Os2Fe4GaSn (Amm2), -1.2% biaxial strain in the (010) plane by LDA → net magnetic moment 1.1 μB per atom
LiAg$_{2}$SbSe$_{4}$ (P$\bar{4}$2m, tetragonal) by PBEsol → elastic Debye temperature 103.3 K
CaS$_{2}$O$_{5}$ (C2/c, monoclinic) by PBEsol → mean electron effective mass 3.40 electron masses
ZnLi2GeS4 (Aem2) by evGW@r2SCAN → calculated band gap 5.1 eV [lab value: ZnLi2GeS4 (β, monoclinic, Pc): band gap 3.49 eV]
NaCuSe (Cmme, orthorhombic), (001) in-plane biaxial strain of -1% by r2SCAN (remark: doubtful: it relaxed to a cell whose proportions differ from the given one's by over 8%) → volume 25 Å³ per atom [lab value: unstrained NaCuSe (P4/nmm): volume 19.11 Å³/atom (diffraction)]
BaCaMnCoO$_{5}$ (I4/mmm, tetragonal), uniaxial strain ε = +1% along [001] by MACE-MPA-0 (machine-learned potential) → energy relative to the unstrained cell 0.493 meV/atom, uniaxial stress, positive in tension 1.198 GPa
gamma-TiCu (P4/nmm, tetragonal), [110]–[001] shear strain: +0.75% by PBEsol → density of states within about 0.2 eV of the Fermi level 0.603 states/eV per atom, mean Fermi velocity 3.895 10⁵ m/s, energy relative to the unstrained cell 0.235 meV/atom, shear stress 0.725 GPa
Sc3Se2S2 (C2/m), +1% uniaxial strain along [010] by PBEsol → volume 22 Å³ per atom